Within r²SCAN0, B8Na2O13 (space group P21/c) is found to have a theoretical bandgap energy of 8.46 eV.
Ag2Nb(S2)(P2S6) (space group Pnma) was studied in PBE+D3, where its theoretical bandgap energy equals 1.48 eV.
Within PET-OMATPES (a learned potential that was trained on r²SCAN), at its own relaxed structure and not DFT's, B1 AgF is found to have an atomic volume of 14.8 Å^3/atom. As measured, it has a volume of 14.89 Å³/atom (diffraction).
Hg3K2S8Sn2 (space group Aea2) was studied in AM05, where its atomic volume equals 28.9 Å^3/atom. Experimentally, it has a volume of 27.20 Å³/atom (293 K, diffraction).
half-Heusler MnNiSb (space group F-43m) was studied in rVV10, where its net magnetization equals 1.33 Bohr magnetons per atom. As measured, MnNiSb (F-43m) has a saturation moment per atom of 1.34 μB (C1b).
Within optB86b-vdW, K2O5Si2 (space group Cc) is found to have an atomic volume of 15.2 Å^3/atom. In experiments on it, the volume is 15.15 Å³/atom (150 K, diffraction).
Within hybrid DFT (HSE06), full-Heusler Ni2SnTi is found to have a unit-cell edge length a of 6.056 Å. In experiments on it, a = 6.09 Å (L2_1).
Within r²SCANh, B1 CaS is found to have a theoretical minimum vertical gap between the valence and conduction bands of 4.30 eV. As measured, it has a smallest direct gap of 5.34 eV (NaCl type, single crystal, 2 K, direct gap at X point).